At the rev-vdW-DF2 level, the GeSi2 (100) surface in No. 119 (7.9 Å film, hydrogen-capped) shows a computed smallest direct gap of 1.219 eV. According to HSE06@PBE, antifluorite lithium telluride has a computed smallest direct gap of 4.035 eV. According to AM05, hafnium oxide in No. 137 has a computed smallest direct gap of 4.622 eV. Experimentally, HfO2 (phase not stated) has a smallest direct gap of 5.9 eV. According to PBE+D3(BJ), the GeSiN2O (100) surface in No. 4 (19.2 Å film) has a computed smallest direct gap of 3.133 eV. At the GGA-PBEsol level, the NaCl-type lithium hydride (110) surface (9.8 Å film) shows a computed smallest direct gap of 2.697 eV. At the HSE06@PBE level, the silica (010) surface in No. 9 (8.8 Å film) shows a computed smallest direct gap of 3.505 eV. In the lab, bulk SiO2 (P42/mnm) shows an optical gap of 8.75 eV (single crystal, 290 K, optical absorption threshold). At the HSE06@PBE level, the monoclinic zirconia (010) surface in No. 14 (5.2 Å film) shows a computed smallest direct gap of 3.647 eV. As measured, bulk ZrO2 (monoclinic, P21/c) has a smallest direct gap of 5.3 eV (electron energy loss spectroscopy). According to r²SCAN, the (11-20) surface of InAlPAs in R3m (8.2 Å film) has a computed smallest direct gap of 1.864 eV.